Calculated properties

With DFT (PBEsol), we obtain for B1 ScN an incompressibility of 214 GPa. As measured, ScN (Fm-3m) has a bulk modulus of 221 GPa (powder, synchrotron XRD in a diamond anvil cell to 53.9 GPa). With PET-OMat-S (machine-learned potential), we obtain for ZrAl₃ (space group No. 221) (cell parameters taken from ZrIr₃) an incompressibility of 128 GPa. With PET-OMAD-S (machine-learned potential), we obtain for C15 LaAl₂ an incompressibility of 62 GPa. When it is measured, the bulk modulus is 69 GPa. With DFT (PBEsol), we obtain for rock-salt CsBr (space group Fm-3m) an incompressibility of 13 GPa. In experiments on CsBr (CsCl structure, Pm-3m), the bulk modulus is 15.93 GPa (293 K, adiabatic, ultrasonic pulse). With PET-MAD-S 1.6 (machine-learned potential), we obtain for Al₂GaP₂As (space group No. 119) an incompressibility of 74 GPa. With MACE-MPA-0 (machine-learned potential), we obtain for HfRhCoAl (space group P4mm) an incompressibility of 182 GPa. With DFT (PBE), we obtain for Nb (space group No. 229) an incompressibility of 169 GPa. In experiments on it, the bulk modulus is 173.03 GPa (low-temperature limit). With DFT (PBEsol), we obtain for YHg (space group No. 221) an incompressibility of 74 GPa.